1. CuPt-ordered GaAlAs₂, -3% uniaxial strain along [1-100]: PBE theoretical band gap 0.63 eV
2. Pd6Ge2Si (P-6), +1% biaxial strain in the (0001) plane: revPBE theoretical band gap 0.00 eV
3. monoclinic BaSrAs₄O₁₂ (P2/m), on the lattice of BaSrSb4O12: PBE+D3 theoretical band gap 1.11 eV
4. rhombohedral Al₂O₃ (R-3): HSEsol theoretical band gap 7.69 eV; vs observed: Al2O3 (phase not stated): band gap 8.7 eV
5. zinc-blende SiGe, -0.8% biaxial strain in the (110) plane: MS2 theoretical band gap 0.85 eV; vs observed: Si0.5Ge0.5 (alloy, amorphous): optical gap 1.45 eV (film, hydrogenated a-Si,Ge:H, about 50 at.% Ge, glow discharge, Tauc plot)
6. rhombohedral LiBiO₂ (R-3m): PBEsol theoretical band gap 1.09 eV
7. tetragonal Al₂Zn (I4/mcm), at 9 GPa: rev-vdW-DF2 theoretical band gap 0.00 eV
8. monoclinic Zr₃Ge₃N₈ (C2), +1% biaxial strain in the (100) plane: B3LYP theoretical band gap 3.13 eV
9. monoclinic LiAgGeS₃ (P2₁), +2% biaxial strain in the (001) plane, other dimensions held: PBE theoretical band gap 1.32 eV
10. rock-salt SnSe (Fm-3m), +1.5% uniaxial strain along [001], other dimensions held: LDA theoretical band gap 0.00 eV; vs observed: unstrained SnSe (Pnma): band gap 0.9 eV (indirect)
11. cubic RhO₂ (Fm-3m): WC theoretical band gap 0.00 eV
12. hexagonal NaSnP (P6₃mc): HSEsol theoretical band gap 1.09 eV; vs observed: band gap 0.95 eV (powder, diffuse reflectance)
13. monoclinic TiGe₃O₈ (C2/m): r2SCAN+rVV10 theoretical band gap 2.22 eV
14. ScLaBiFeO6 (R3), -0.75% uniaxial strain along [0001]: PBEsol (remark: not the ground state) theoretical band gap 0.79 eV
15. rhombohedral CoNiGe₄ (R-3m), -0.5% uniaxial strain along [0001]: PBE theoretical band gap 0.00 eV
16. tetragonal Hg₃SeTe₂ (I-4m2): PBEsol theoretical band gap 0.00 eV
17. rhombohedral PtCu₄Al₂ (R3m), +0.8% uniaxial strain along [0001]: PBE theoretical band gap 0.00 eV
18. ottemannite Sn2S3 (Pnma), +2% biaxial strain in the (010) plane: LDA theoretical band gap 0.53 eV; vs observed: unstrained Sn2S3 (Pnma): band gap 1.1 eV (single crystal, 300 K, indirect, XPS and IPES)
19. monoclinic ZrSi₅N₈ (Pm), -1.5% biaxial strain in the (010) plane: HSE06@PBE theoretical band gap 4.18 eV
20. monoclinic HfTi₃Si₂Ge₂ (Pm), +2% uniaxial strain along [100]: PBE theoretical band gap 0.00 eV
21. orthorhombic RbScHf₂O₆ (Amm2): LAK theoretical band gap 4.04 eV
22. orthorhombic TaNb₂CN₂ (Immm), +1.5% biaxial strain in the (001) plane: PBE theoretical band gap 0.00 eV
23. zinc-blende AlSb: GW (G₀W₀@PBE) theoretical band gap 1.76 eV; vs observed: band gap 1.63 eV (300 K, bulk)
24. β-GaN: GW (G₀W₀@PBE) theoretical band gap 2.77 eV; vs observed: band gap 3.3 eV (zincblende, 0 K, direct)